crystal & symmetry & case & theory & remark & result & expt. \\
\hline
Ag7InO4 & C2/m & at 5 GPa & DFT-PBE & - & lattice constant a 7.362 Å; lattice constant b 6.181 Å; lattice constant c 9.579 Å; density 7.363 g/cm³; mean distance to the nearest neighbour 2.091 Å; shortest distance from In to its first shell of neighbours 2.238 Å & - \\
AlGa3Sb3As & Amm2 & - & DFT-PBE & - & lattice constant a 4.312 Å; lattice constant b 8.640 Å; lattice constant c 12.19 Å; density 4.946 g/cm³; mean distance to the nearest neighbour 2.596 Å; shortest distance from Sb to its first shell of neighbours 2.640 Å & - \\
TiSi & Cmmm & -1% uniaxial strain along [100] & DFT-PBE & - & lattice constant a 3.621 Å; lattice constant b 4.220 Å; lattice constant c 3.817 Å; density 4.325 g/cm³; mean distance to the nearest neighbour 2.631 Å; shortest distance from Ti to its first shell of neighbours 2.631 Å & unstrained TiSi (Pnma): density = 4.32 g/cm³ (X-ray) \\
trigonal Te & P3121 & - & PBE+D3(BJ) & - & lattice constant a 4.301 Å; lattice constant c 5.950 Å; density 6.670 g/cm³; mean distance to the nearest neighbour 2.908 Å; shortest distance from Te to its first shell of neighbours 2.908 Å; longest distance from Te to its first shell of neighbours 2.908 Å & a = 4.457, c = 5.929 Å (selenium type, hexagonal), density = 6.24 g/cm³ (hexagonal (trigonal symmetry), 298 K) \\
Fe2SrP4O14 & P-1 & - & DFT-PBEsol & not the ground state & lattice constant a 4.817 Å; lattice constant b 7.147 Å; lattice constant c 7.856 Å; density 3.521 g/cm³; mean distance to the nearest neighbour 1.617 Å; shortest distance from Fe to its first shell of neighbours 1.938 Å & a = 4.795, b = 7.108, c = 7.83 Å (diffraction, on the paper's own axes) \\
In3Co4Au & P-6m2 & at 2.5 GPa & DFT-PBEsol & - & lattice constant a 2.861 Å; lattice constant c 17.89 Å; density 10.17 g/cm³; mean distance to the nearest neighbour 2.555 Å; shortest distance from In to its first shell of neighbours 2.734 Å; longest distance from In to its first shell of neighbours 2.861 Å & - \\
Mn3CrCu4O8 & R-3m & - & PBE+U & - & lattice constant a 3.121 Å; lattice constant c 68.48 Å & - \\
YbBaPBr & R3m & -3.6% uniaxial strain along [0001] & DFT-PBE & - & lattice constant a 4.486 Å; lattice constant c 21.74 Å; density 5.539 g/cm³; mean distance to the nearest neighbour 3.032 Å; shortest distance from Yb to its first shell of neighbours 2.902 Å; longest distance from Yb to its first shell of neighbours 3.197 Å & - \\
Zn3CrNaSi & C2/m & - & DFT-PBE & - & lattice constant a 10.20 Å; lattice constant b 9.601 Å; lattice constant c 5.006 Å; β of the conventional cell 119.1 ° & - \\
Zr3CN2 & Immm & -1% uniaxial strain along [001] & DFT-PBEsol & - & lattice constant a 3.255 Å; lattice constant b 4.586 Å; lattice constant c 9.638 Å; density 7.240 g/cm³; mean distance to the nearest neighbour 2.279 Å; shortest distance from N to its first shell of neighbours 2.278 Å & - \\
Sb2RuCoO6 & P4mm & at 2 GPa & rev-vdW-DF2 & - & lattice constant a 3.720 Å; lattice constant c 8.889 Å; density 6.744 g/cm³; mean distance to the nearest neighbour 1.989 Å; shortest distance from Co to its first shell of neighbours 1.909 Å; longest distance from Co to its first shell of neighbours 1.962 Å & - \\
PdPtCoFe9 & Pm & - & DFT-PBEsol & - & lattice constant a 5.005 Å; lattice constant b 4.025 Å; lattice constant c 7.146 Å; density 9.960 g/cm³; mean distance to the nearest neighbour 2.457 Å; β of the conventional cell 92.08 ° & - \\
Ru4Ir3 & P3m1 & - & DFT-PBEsol & - & lattice constant a 2.707 Å; lattice constant c 30.11 Å; density 17.04 g/cm³; mean distance to the nearest neighbour 2.636 Å; shortest distance from Ru to its first shell of neighbours 2.598 Å; longest distance from Ru to its first shell of neighbours 2.707 Å & - \\
PdK2C2 & P-3m1 & +1.2% uniaxial strain along [0001] & DFT-PBE & - & lattice constant a 5.153 Å; lattice constant c 5.348 Å; density 2.817 g/cm³; mean distance to the nearest neighbour 2.127 Å; shortest distance from C to its first shell of neighbours 1.276 Å; longest distance from C to its first shell of neighbours 1.276 Å & unstrained PdK2C2 (P-3m1): a = 5.076 Å (4 K, neutron powder diffraction) \\
thortveitite-type Mn2P2O7 & - & -1% biaxial strain in the (100) plane & DFT (LDA) & - & lattice constant a 6.595 Å; lattice constant b 8.359 Å; lattice constant c 4.468 Å; density 3.913 g/cm³; mean distance to the nearest neighbour 1.633 Å; shortest distance from Mn to its first shell of neighbours 2.075 Å & Mn2P2O7 (C2/m): a = 6.62, b = 8.578, c = 4.538 Å (powder, 296 K, X-ray diffraction, on the paper's own axes); unstrained Mn2P2O7 (monoclinic, C2/m): density = 3.71 g/cm³ (298 K) \\
YNaGe2O6 & P4/mmm & at 16 GPa & DFT-PBEsol & - & lattice constant a 3.638 Å; lattice constant c 7.376 Å; density 6.007 g/cm³; mean distance to the nearest neighbour 1.964 Å; shortest distance from Na to its first shell of neighbours 2.573 Å; longest distance from Na to its first shell of neighbours 2.728 Å & - \\
MoV2NbS6 & R3 & +0.5% biaxial strain in the (0001) plane & DFT-PBEsol & - & lattice constant a 5.682 Å; lattice constant c 17.31 Å; density 4.973 g/cm³; mean distance to the nearest neighbour 2.358 Å; shortest distance from Nb to its first shell of neighbours 2.411 Å; longest distance from Nb to its first shell of neighbours 2.470 Å & - \\
Ni4MgSrO8 & I-4m2 & spins ferromagnetic & DFT-PBEsol & - & lattice constant a 5.485 Å; lattice constant c 11.30 Å; density 4.636 g/cm³; mean distance to the nearest neighbour 1.891 Å & - \\
C36 Co2Nb & P63/mmc & +0.8% uniaxial strain along [1-100] & DFT-r2SCAN & - & lattice constant a 4.744 Å; lattice constant c 15.37 Å; density 9.399 g/cm³; mean distance to the nearest neighbour 2.483 Å; shortest distance from Co to its first shell of neighbours 2.331 Å; longest distance from Co to its first shell of neighbours 2.392 Å & unstrained Co2Nb (C36, P63/mmc): a = 4.74, c = 15.46 Å \\
Cu5Co6Ru3 & P3m1 & -1% uniaxial strain along [0001] & DFT-PBEsol & - & lattice constant a 2.562 Å; lattice constant c 28.20 Å; density 10.10 g/cm³; mean distance to the nearest neighbour 2.466 Å; shortest distance from Co to its first shell of neighbours 2.393 Å; longest distance from Co to its first shell of neighbours 2.562 Å & - \\
NiFe3B4 & Pmn21 & +1.5% biaxial strain in the (100) plane & DFT-PBEsol & - & lattice constant a 2.902 Å; lattice constant b 10.77 Å; lattice constant c 4.008 Å; density 7.144 g/cm³; mean distance to the nearest neighbour 1.944 Å; shortest distance from B to its first shell of neighbours 1.777 Å & - \\
VN & P63/mmc & -1% biaxial strain in the (0001) plane & DFT-PBEsol & - & lattice constant a 2.716 Å; lattice constant c 5.129 Å; density 6.586 g/cm³; mean distance to the nearest neighbour 2.025 Å; shortest distance from V to its first shell of neighbours 2.025 Å; longest distance from V to its first shell of neighbours 2.025 Å & unstrained VN (NaCl type, Fm-3m): density = 6.102 g/cm³ (X-ray density) \\
Sn5GeSi10 & P2 & -1% biaxial strain in the (100) plane & DFT-r2SCAN & - & lattice constant a 5.826 Å; lattice constant b 11.50 Å; lattice constant c 5.756 Å; density 4.077 g/cm³; mean distance to the nearest neighbour 2.451 Å; shortest distance from Sn to its first shell of neighbours 2.554 Å & - \\
Mg10GeBi & C2 & +0.8% biaxial strain in the (001) plane & DFT-PBE & - & lattice constant a 11.08 Å; lattice constant b 5.532 Å; lattice constant c 9.523 Å; density 3.146 g/cm³; mean distance to the nearest neighbour 3.082 Å; shortest distance from Bi to its first shell of neighbours 3.211 Å & - \\
ZnLi6O4 & P42/nmc & - & DFT-PBE & - & lattice constant a 6.569 Å; lattice constant c 4.680 Å; density 2.813 g/cm³; mean distance to the nearest neighbour 1.941 Å; shortest distance from O to its first shell of neighbours 1.911 Å; longest distance from O to its first shell of neighbours 2.120 Å & - \\
TiZr2HfO8 & I-42m & +0.5% uniaxial strain along [110] & DFT-r2SCAN & - & lattice constant a 5.030 Å; lattice constant c 10.40 Å; density 6.771 g/cm³; mean distance to the nearest neighbour 1.981 Å; shortest distance from Ti to its first shell of neighbours 1.851 Å; longest distance from Ti to its first shell of neighbours 1.863 Å & - \\
NiPdSi2 & P21 & - & DFT-PBEsol & - & lattice constant a 4.498 Å; lattice constant b 4.825 Å; lattice constant c 4.663 Å; density 7.268 g/cm³; mean distance to the nearest neighbour 2.399 Å; β of the conventional cell 92.43 ° & - \\
Hf2Ti3C2N3 & Cm & - & DFT-PBEsol & - & lattice constant a 10.22 Å; lattice constant b 3.090 Å; lattice constant c 7.584 Å; density 8.980 g/cm³; mean distance to the nearest neighbour 2.156 Å; β of the conventional cell 118.9 ° & - \\
ZrN & P63/mmc & - & DFT (LDA) & - & lattice constant a 3.148 Å; lattice constant c 5.413 Å; density 7.525 g/cm³; mean distance to the nearest neighbour 2.266 Å; shortest distance from Zr to its first shell of neighbours 2.266 Å; longest distance from Zr to its first shell of neighbours 2.266 Å & ZrN (B1, Fm-3m): density = 7.3 g/cm³ (X-ray) \\
PtRuNi2Si4 & Pm & +1.6% biaxial strain in the (001) plane & DFT-PBE & - & lattice constant a 5.540 Å; lattice constant b 3.241 Å; lattice constant c 6.094 Å; density 7.982 g/cm³; mean distance to the nearest neighbour 2.369 Å; shortest distance from Ni to its first shell of neighbours 2.320 Å & - \\
Si5CGe4 & R3m & +2% biaxial strain in the (0001) plane & DFT-PBEsol & - & lattice constant a 3.840 Å; lattice constant c 46.03 Å; density 3.754 g/cm³; mean distance to the nearest neighbour 2.266 Å; shortest distance from Ge to its first shell of neighbours 2.366 Å; longest distance from Ge to its first shell of neighbours 2.394 Å & - \\
PtRuS4 & Cmmm & at 6 GPa & DFT-PBEsol & - & lattice constant a 7.387 Å; lattice constant b 7.426 Å; lattice constant c 3.683 Å; density 6.976 g/cm³; mean distance to the nearest neighbour 2.284 Å; shortest distance from Ru to its first shell of neighbours 2.264 Å & - \\